HSE06 predicts that a neutral Ge vacancy in NiCrGe (space group No. 63) (24 atoms per supercell) has a density of states N(E) averaged over approximately EF ± 0.4 eV of 0.223 states/eV per atom, a net spin magnetic moment per cell of 0.002 μB and a largest local magnetic moment (spin contribution) of 3.491 μB. MS0 predicts that neutral antisite Nb on the Al sublattice (site 1 of 4) in Al9CoMoNb (space group No. 149) (36 atoms per supercell) has a density of states N(E) averaged over approximately EF ± 0.4 eV of 0.490 states/eV per atom, a spin polarization P close to the Fermi level of 9.33 % and a largest local magnetic moment (spin contribution) of 1.364 μB. SG4 predicts that IrTi3Zr2 (space group No. 166) has a density of states N(E) averaged over approximately EF ± 0.4 eV of 1.141 states/eV per atom. MS-B86bl gives Sc7ZrSi (space group No. 42) a density of states N(E) averaged over approximately EF ± 0.4 eV of 1.410 states/eV per atom. BLYP predicts that As substituting for Sn in SnPd4Ca2Si3 (space group No. 115) (1 of 4 replaced) has a density of states N(E) averaged over approximately EF ± 0.4 eV of 0.477 states/eV per atom. PBEsol gives Co substituting for Ni (15-fold site) in Ni5B3 (space group No. 69) (1 of 20 replaced) a density of states N(E) averaged over approximately EF ± 0.4 eV of 0.513 states/eV per atom. HISS gives a neutral Sc vacancy (8-fold site) in Cu2CoSc3 (space group No. 65) (24 atoms per supercell) a density of states N(E) averaged over approximately EF ± 0.4 eV of 0.574 states/eV per atom, a spin polarization P close to the Fermi level of -0.04 %, a net spin magnetic moment per cell of 0.834 μB and a largest local magnetic moment (spin contribution) of 1.678 μB. MGGAC gives a neutral Zr vacancy (site 1 of 2) in Zr3N2 (space group No. 71) (35 atoms per supercell) a density of states N(E) averaged over approximately EF ± 0.4 eV of 0.422 states/eV per atom. optB88-vdW predicts that a neutral Ta vacancy in HfTaSnS6 (space group P3m1) (36-atom cell) has a density of states N(E) averaged over approximately EF ± 0.4 eV of 0.211 states/eV per atom. PBEsol predicts that Ag substituting for Cu in InCu4Sc (space group No. 216) (1 of 16 replaced) has a density of states N(E) averaged over approximately EF ± 0.4 eV of 0.226 states/eV per atom. HSE06 gives Ag substituting for Ni (next to 4 Mn, 4 Ni and 4 Pt) in Ni4Pt3Co2Mn3 (space group No. 99) (25% Ag substitution) a density of states N(E) averaged over approximately EF ± 0.4 eV of 0.308 states/eV per atom, a spin polarization P close to the Fermi level of -16.39 %, a net spin magnetic moment per cell of 19.4 μB and a largest local magnetic moment (spin contribution) of 4.317 μB. HSE06 predicts that D019 GaFe3 has a density of states N(E) averaged over approximately EF ± 0.4 eV of 0.371 states/eV per atom, a spin polarization P close to the Fermi level of -33.08 % and a largest local magnetic moment (spin contribution) of 3.081 μB. Experiment gives GaFe3 (Fm-3m) an ordered moment of 2.5 μB (for Fe).